Crystal	Space group	System	Method	Result	measured
AgRhS2	P21/m	-	r2SCANh	net magnetic moment μ 0.00 μ_B/atom	-
Hf6Pd7Ga16	Fm-3m	-	r²SCAN	ΔEf -0.55 eV per atom	-
Sr3Ge2B6O16	P-1	-	HSE	theoretical minimum direct band gap 6.68 eV; theoretical band gap with SOC 6.56 eV	-
hexagonal Ga2S3	P61	-	r²SCAN	ΔEf -0.81 eV per atom	Ga2S3 (Cc): formation enthalpy -516 kJ/mol, or -1.07 eV/atom (298 K, thermochemical tables)
Pt2Bi3Sb	P21	(20-1) facet	r²SCAN	E_surf 0.76 J m-2	-
CdC2N2H10Cl4	P21/c	-	r2SCAN+D4	shear modulus G 9 GPa; Young's modulus (Y) 24 GPa	-
KSrFe4As4	P4/mmm	-	r²SCAN	maximum on-site magnetic moment 2.89 Bohr magnetons; Js 0.00 T; magnitude of the spin polarization at the Fermi level 0.00 %; ferromagnetic stabilization energy relative to the lowest competing magnetic order -239 meV per magnetic atom	-
CuIn5O8	F-43m	-	r2SCAN+rVV10	ΔEf -1.65 eV per atom	-
CdVO3Cl	Pnma	-	r2SCAN+rVV10	theoretical density 4.26 g/cm³; signed distance to the hull of all other phases (positive above) 16 meV atom⁻¹; E_coh per atom 4.76 eV per atom	-
HfTeO5	C2/c	-	r²SCAN	ΔEf -2.19 eV per atom	-
Bi2O2Se	I4/mmm	(001) surface	r²SCAN	E_surf 0.43 J m-2	-
MgNbFe4	F-43m	(110) facet	r²SCAN	E_surf 2.33 J m-2	-